Ga2AsBi (R3m)
functional: DFT (PBEsol)
average DOS within approximately ±0.2 eV of the Fermi level: 0.107 states/eV per atom
relative energy vs. the P3m1 polymorph: -14.07 meV per atom

Au$_{3}$Ag$_{3}$Sn$_{2}$ (P$\bar{6}$m2, No. 187)
functional: PBE+D3
remark: doubtful
average DOS within approximately ±0.2 eV of the Fermi level: 0.254 states/eV per atom

ordered ZnS$_{0.75}$Se$_{0.25}$ (P3m1, No. 156), under uniaxial strain of -1% in the [11$\bar{2}$0] direction
functional: PET-OMat-S (machine-learned potential)
strain energy: 0.561 meV per atom
axial stress under uniaxial loading (tensile positive): -0.867 GPa

Co$_{2}$HfSi$_{2}$ (I4/mmm, No. 139), (001) plane strained biaxially by -1.6%
functional: DFT (PBE)
average DOS within approximately ±0.2 eV of the Fermi level: 0.456 states/eV per atom
strain energy: 7.690 meV per atom
average in-plane stress (tensile positive): -5.976 GPa

Sc$_{2}$Se$_{2}$Te, 2D sheet, strained +3.6% along both in-plane axes
functional: PBE+SOC
conduction band minimum below the vacuum level: 4.5 eV

InCrO$_{3}$ (R3c, No. 161), (10$\bar{1}$0) plane strained biaxially by -1%
functional: DFT (PBE)
largest single-site spin moment (m$_{max}$): 2.401 μB
strain energy: 2.201 meV per atom
average in-plane stress (tensile positive): -2.754 GPa
observed: unstrained InCrO3 (Pnma): ordered moment = 2.5 μB (for Cr, 1.5 K, neutron powder diffraction)

SbGa$_{3}$N$_{4}$ (Pm, No. 6)
functional: DFT (PBE)
calculated density: 6.089 g cm⁻³
mean distance to the closest neighbouring atom: 1.986 angstrom
a-axis lattice constant: 5.578 angstrom
b: 3.240 angstrom
c lattice constant: 5.862 angstrom
conventional-cell β: 94.97 deg

cubic perovskite SrTiO$_{3}$, under uniaxial strain of -1% in the [001] direction
functional: rigid-ion Morse (force field)
strain energy: 0.670 meV per atom
axial stress under uniaxial loading (tensile positive): -1.797 GPa

BaCuInH$_{6}$ (F$\bar{4}$3m, No. 216)
functional: DFT (PBE)
average DOS within approximately ±0.2 eV of the Fermi level: 0.132 states/eV per atom

TiIrSi (Pnma), +2.4% uniaxial strain along [010]
functional: SevenNet-0 (machine-learned potential)
volume: 15 Å^3/atom

ordered Ta$_{0.5}$Nb$_{0.5}$SiC$_{2}$ (P3m1, No. 156), ordering with P3m1 symmetry, 20% of pairs unlike
functional: DFT (r2SCAN)
remark: doubtful: it includes the strain energy of another functional's geometry
ΔE relative to the P3m1 ordered structure (40% unlike pairs): -96.23 meV per atom

YAlO$_{3}$ (Pm$\bar{3}$m, No. 221), fixed LaAlO$_{3}$ cell
functional: DFT (PBE)
calculated bandgap energy: 2.8 eV

TaRuSi (Ima2, No. 46), (001) plane strained biaxially by -1%
functional: SevenNet-0 (machine-learned potential)
strain energy: 1.957 meV per atom
average in-plane stress (tensile positive): -2.112 GPa

ZrSnS$_{4}$, 2D sheet
functional: DFT (r2SCAN)
calculated bandgap energy: 0.6 eV

Sr2ZrTiO6 (I4/m), -0.75% biaxial strain in the (100) plane
functional: DFT (PBEsol)
strain energy: 1.727 meV per atom
average in-plane stress (tensile positive): -2.663 GPa

HfSnS$_{4}$ (P3m1, No. 156), applied [1$\bar{1}$00]–[11$\bar{2}$0] shear of +2.25%
functional: r²SCAN+D3(BJ)
electron band mass: 0.56 m0

ordered SrHf$_{0.5}$Ti$_{0.5}$O$_{3}$ (P4/mmm, No. 123)
functional: DFT (PBE)
volume: 13 Å^3/atom

LiPt$_{2}$ (Fd$\bar{3}$m, No. 227)
functional: PET-OMAD-S (machine-learned potential)
volume: 16 Å^3/atom
observed: volume = 18.29 Å³/atom (diffraction)

IrO2, sheet
functional: DFT (PBE)
E$_{vac}$ − E$_{F}$: 6.4 eV

Pb$_{2}$BiTaO$_{6}$ (Amm2, No. 38), (100) plane strained biaxially by +3%
functional: PET-OMat-S (machine-learned potential)
volume: 19 Å^3/atom

VZrSe$_{4}$, 2D sheet, strained +2.4% along both in-plane axes
functional: DFT (PBE)
E$_{vac}$ − E$_{F}$: 5.6 eV

LiPO2 (R-3m)
functional: MACE-MPA-0 (machine-learned potential)
formation energy per atom: -1.1 eV atom⁻¹

NbTi$_{3}$C$_{4}$ (R$\bar{3}$m, No. 166)
functional: MACE-MPA-0 (machine-learned potential)
remark: without LO-TO splitting
highest phonon wavenumber at q = 0 (without LO–TO splitting): 708 cm-1

KBe$_{2}$BO$_{3}$F$_{2}$ (R32, No. 155), initialized in the C2 phase
functional: DFT (PBEsol)
remark: without LO-TO splitting
highest phonon wavenumber at q = 0 (without LO–TO splitting): 1298 cm-1

AsTaSe$_{4}$ (Cmmm, No. 65)
functional: DFT (PBE)
remark: without LO-TO splitting
highest phonon wavenumber at q = 0 (without LO–TO splitting): 225 cm-1

ZrTaWSi$_{6}$ (P2, No. 3)
functional: DFT (r2SCAN)
formation energy per atom: -0.4 eV atom⁻¹

Ag6CuCrF12 (R-3)
functional: PBE+U
calculated lowest unoccupied minus highest occupied band energy on the Brillouin-zone sampling grid (can exceed the band gap, 0 if smaller than 0.1 eV): 0.26 eV

Ba$_{2}$SrZr$_{3}$O$_{9}$ (P4/mmm, No. 123)
functional: rigid-ion Morse (force field)
volume: 15 Å^3/atom

SnGeSi2O8 (Pmmm)
functional: SevenNet-0 (machine-learned potential)
formation energy per atom: -2.0 eV atom⁻¹

ordered Ta$_{0.5}$Nb$_{0.5}$Bi (Imm2, No. 44)
functional: DFT (PBEsol)
Voigt–Reuss–Hill shear modulus: 49.43 GPa
Hill-averaged Young's modulus: 131.0 GPa
Poisson's ratio (Hill): 0.325
v$_{L}$ (polycrystal): 3.852 km s⁻¹
polycrystalline transverse sound velocity: 1.962 km s⁻¹
Debye temperature from elastic constants: 232.3 K

ReSe8W3 (P-6m2), under 4.5 GPa pressure
functional: PBE+D3(BJ)
calculated bandgap energy: 0.0 eV

ordered Sc$_{0.5}$Ga$_{0.25}$Al$_{0.25}$N (P3m1, No. 156)
functional: PET-OMAD-S+D3(BJ) (machine-learned potential)
stiffness matrix element C44: 58.13 GPa
Poisson's ratio (Hill): 0.340
v$_{L}$ (polycrystal): 7.683 km s⁻¹
polycrystalline transverse sound velocity: 3.784 km s⁻¹
Debye temperature from elastic constants: 548.9 K